crystal & space group & system & method & remark & volume [Å³ per atom] & experimental value \\
\hline
SrCuPtGe$_{2}$ & #119 & - & r²SCAN & - & 19.3 & - \\
AgCuZnSiS$_{4}$ & #82 & - & HSE06 & - & 19.6 & - \\
In$_{2}$Ga$_{2}$P$_{3}$Sb & #35 & - & PET-OMAD-S (machine-learned potential) & - & 24.7 & - \\
TaAu & #63 & - & HSE06 & - & 17.4 & - \\
Ti$_{2}$Pd$_{3}$ & #12 & - & SOGGA & - & 14.7 & Ti2Pd3 (Cmcm): volume = 15.33 Å³/atom (diffraction) \\
NbWSiC$_{3}$ & #156 & - & r2SCAN+rVV10 & - & 12.4 & - \\
Hf$_{2}$Zr$_{2}$As & #164 & - & LDA & - & 20.9 & - \\
Si$_{5}$C$_{3}$ & #160 & -2% uniaxial strain along [0001] & HSE06 & - & 12.2 & - \\
Ti$_{2}$RhAl$_{3}$ & #156 & - & vdW-DF-C09 & - & 15.9 & - \\
SrPbSSe & #123 & - & r²SCAN & - & 28.7 & - \\
wurtzite boron phosphide & - & - & r2SCAN+D3(BJ) & - & 11.5 & BP (F-43m): volume = 11.77 Å³/atom (diffraction) \\
YZn & Cmcm & - & GGA-PBEsol & - & 22.4 & YZn (Pm-3m): volume = 22.56 Å³/atom (diffraction) \\
BaZrTe$_{3}$ & #65 & - & r²SCAN & - & 36.4 & - \\
CsI$_{2}$ & #12 & +1% biaxial strain in the (100) plane & GGA-PBEsol & - & 52.7 & - \\
Pb4GeSn3 & Amm2 & -1.6% biaxial strain in the (010) plane & PET-MAD-S 1.6 (machine-learned potential) & - & 36.0 & - \\
Ba$_{3}$CuAg$_{2}$O$_{6}$ & #12 & - & HSE06 & - & 16.2 & - \\
K$_{4}$Rb$_{2}$Au$_{4}$BrCl & #119 & - & GGA-PBEsol & - & 30.1 & - \\
MgScNS & #123 & - & GGA-PBEsol & - & 14.1 & - \\
L12 TiIr$_{3}$ & #221 & at 5 GPa & vdW-DF2 & - & 15.3 & TiIr3 (Pm-3m) at ambient pressure: volume = 14.21 Å³/atom (diffraction) \\
Lu$_{2}$PdAl$_{6}$ & #164 & - & OFR2 & - & 18.0 & - \\
NiBi$_{2}$ & #12 & +1.6% uniaxial strain along [001] & r²SCAN & - & 24.3 & - \\
La5ScRh2Zn4 & I4mm & - & SG4 & - & 23.0 & - \\
PbSe$_{2}$ (lead diselenide) & #140 & - & GFN1-xTB (tight binding) & - & 23.3 & - \\
RbLaSnBr$_{6}$ & #149 & - & r2SCAN+SOC & - & 41.8 & - \\
Ga$_{2}$NAs & #156 & +1% biaxial strain in the (0001) plane & LDA & - & 16.4 & - \\
Fe$_{3}$PbSn$_{2}$ & #191 & - & optPBE-vdW & not the ground state & 18.9 & - \\
TiTaO4 & I41md & - & MACE-MPA-0 (machine-learned potential) & - & 11.5 & - \\
Pb2SnSe2Te & P-3m1 & - & GGA-PBEsol & - & 29.3 & - \\
ThCs$_{2}$Br$_{5}$I & I4mm & -0.8% uniaxial strain along [100] & r²SCAN & - & 42.1 & - \\
Na$_{4}$CuI$_{5}$ & #71 & - & PET-OMat-S (machine-learned potential) & - & 32.1 & - \\
MnNiIrSn & #47 & - & GGA-PBEsol & - & 14.3 & - \\
SrAuCuGe$_{2}$ & #119 & +1.5% biaxial strain in the (001) plane & HSE06 & - & 20.5 & - \\